Calculated properties

(114)-oriented orthorhombic Y3Pd2Ag3 surface [Cmcm, No. 63] by r2SCAN+rVV10 => E_vac − E_F 3.65 eV
(010)-oriented monoclinic Ag2HgSiTeSe3 surface [Cm, No. 8] by r2SCAN+rVV10 => specific surface energy 0.45 J m-2
SiSe [Cmc21] by r2SCAN+rVV10 => net magnetic moment μ 0.00 μ_B/atom
orthorhombic Ti6MoRh5 [Cmmm, No. 65] by r2SCAN meta-GGA => cell volume per atom 14.8 Å3/atom
cubic HfNi4Pd [F-43m, No. 216] by DFT (PBEsol) => ΔE_f -0.47 eV atom⁻¹
trigonal Mg4Nb2O9 [P-3c1, No. 165] by the Bethe-Salpeter equation (on r2SCAN's bands) => E_b^BSE (lowest singlet exciton) 1.210 eV, splitting between the lowest singlet and the lowest bright exciton 156 meV, splitting between the lowest singlet and the first non-dark singlet 48 meV, energy of the lowest singlet exciton relative to the lowest triplet 188.5 meV
orthorhombic K2SnP2 [Ibam, No. 72], Cl_i by the study of a defect in DD-RSH-CAM (with r2SCAN+rVV10's lattice and size correction) => E_C − E_D (DD-RSH-CAM) 1.38 eV, DD-RSH-CAM acceptor transition level of the defect relative to the valence band maximum 1.35 eV, distance of the deepest charge transition level from the closer band edge, calculated with DD-RSH-CAM 1.35 eV
(001)-oriented orthorhombic Sc5MgAu6 surface [Immm, No. 71] by r2SCAN+rVV10 => specific surface energy 1.36 J m-2
VO2 [C2], (60-1) surface by r2SCAN meta-GGA => E_vac − E_F 4.99 eV [observed: VO2 (P21/c): work function 4.81 eV]
La4As3 [I-43d] by r2SCAN meta-GGA => crystal elongation from the Wulff construction 1, Wulff shape flatness 1, average surface energy γ_avg of the Wulff particle 0.92 J m-2, formation energy of a 5-nanometer particle -1.336 eV atom⁻¹, Wulff shape sphericity Ψ 0.97, proportion of the equilibrium crystal habit covered by {100} faces 11.8 %
trigonal In2HfF6 [P-3m1, No. 164] by an optimally tuned hybrid (PBE-based) => tuned fraction of short-range exact exchange 44.0 %, Wannier function spread (tuning orbital) 3.67 Å²
(010)-oriented monoclinic TbMg4O(BO3)3 surface [Cm, No. 8] by HSE06, as a correction to r2SCAN (remark: from the mean of two faces 0.9 eV apart; a learned potential puts a cut that couldn't be used 0.34 J/m² lower; the crystal distorts in a learned potential; 4f levels left out) => HSE06 electron affinity 2.00 eV, HSE06 ionization potential 7.88 eV
triclinic Ga7Sn8WF40 [P-1, No. 2] by HSE06 hybrid DFT => calculated band gap 2.40 eV
orthorhombic Ca2Pt2Pb [Fdd2, No. 43] by r2SCAN meta-GGA => compression modulus 70 GPa
(100)-oriented orthorhombic LaPd2Au surface [Pmma, No. 51] by r2SCAN meta-GGA => specific surface energy 1.12 J m-2
(001)-oriented monoclinic Cu2MgGeTe3S surface [Cm, No. 8] by band alignment (HSE06, as a correction to r2SCAN+rVV10) => band-edge margin for hydrogen production at pH 7 with the HSE06 hybrid functional 0.12 eV, band-edge overpotential for oxygen evolution χ(O₂) at pH 7 (HSE06) -0.15 eV, minimum HSE06 band-edge margin of the lowest-energy surface for straddling the water redox potentials at neutral pH -0.15 eV
defect stannite ZnGa2Se4 by r2SCAN+rVV10 => ΔE_f -0.75 eV atom⁻¹
α-GaPO4 by HSE06 hybrid DFT => calculated band gap 6.63 eV [observed: band gap 7.1 eV]
half-Heusler MgCuSb [F-43m] by r2SCAN meta-GGA => mass density 5.89 g/cm³, E_hull (compound itself excluded from the hull) -52 meV per atom, energy of cohesion 3.05 eV atom⁻¹, DOS at the Fermi level 0.11 per eV per atom
(201)-oriented monoclinic ZrTaC surface [C2/m, No. 12] by r2SCAN meta-GGA => E_vac − E_F 3.83 eV
cubic CaFe2O4 [Fd-3m, No. 227] by r2SCAN+U => cell volume per atom 12.2 Å3/atom
tetragonal Nb5Te4 [I4/m, No. 87] by DFT (PBEsol) => E_surf for the lowest-energy termination of the most easily formed face 0.29 J m-2
hexagonal TiCoGe [P-62m, No. 189] by r2SCAN meta-GGA => cell volume per atom 13.7 Å3/atom
rhombohedral Dy2Ho2Ir3 [R-3m, No. 166] by r2SCAN meta-GGA => rigidity modulus 46 GPa, Young's modulus E 122 GPa